First-principles data

[r²SCAN] Mg2TlAl (space group F-43m, #216) (remark: doubtful): average Fermi velocity = 8.871 10⁵ m/s
[HSE06@PBE] AlN (space group Fm-3m), -2% biaxial strain in the (001) plane: calculated direct gap Eg,dir = 6.978 eV [measured: AlN (F-43m): smallest direct gap 5.93 eV (film, spectroscopic ellipsometry)]
[RPBE] TaNbN2 (space group P3m1, #156) (remark: doubtful: it includes the strain energy of another functional's geometry): E_f = -0.63 eV atom⁻¹
[GGA-PBEsol] Hg4SSe2Te (space group Cm, #8), lattice parameters set to Pb4SSe2Te values: average nearest-neighbor distance = 2.639 angstrom, mean distance d_avg of the 6 nearest atoms from the Hg site = 3.098 angstrom
[GGA-PBE] Sc2InN3 (space group P-3m1, #164), [0001] axis strained uniaxially by -2%: calculated direct gap Eg,dir = 2.201 eV
[GGA-PBE] MgSn2Zn3Se6 (space group P31m, #157) (remark: doubtful: the gap is so narrow that the bands may be inverted): conduction-band effective mass = 0.36 m0
[GGA-PBEsol] InAlSb2 (space group P-4m2, #115), [100] axis strained uniaxially by +0.5%: conduction-band effective mass = 0.04 m0
[LDA] GaBPSb (space group P3m1), -1.6% biaxial strain in the (10-10) plane: E_strained − E_unstrained = 7.370 meV atom⁻¹, average in-plane normal stress (+ tensile, − compressive) = -4.034 GPa
[GGA-PBE] hexagonal CrSi2, under biaxial strain of -2.25% in the (0001) plane: min. optical phonon freq. at Γ (imag. as negative) = 205.6 cm⁻¹
[HSE] Sr2NbRuO6 (space group I4/m): net magnetic moment μ = 0.10 Bohr magnetons per atom
[PBE0] MgZnV2F10 (space group C2, #5): net magnetic moment μ = 0.29 Bohr magnetons per atom
[GGA-PBE] BN (space group F-43m), +1.2% uniaxial strain along [110]: mean atomic volume = 6.0 Å³ per atom [measured: unstrained BN (F-43m): volume 5.91 Å³/atom (diffraction)]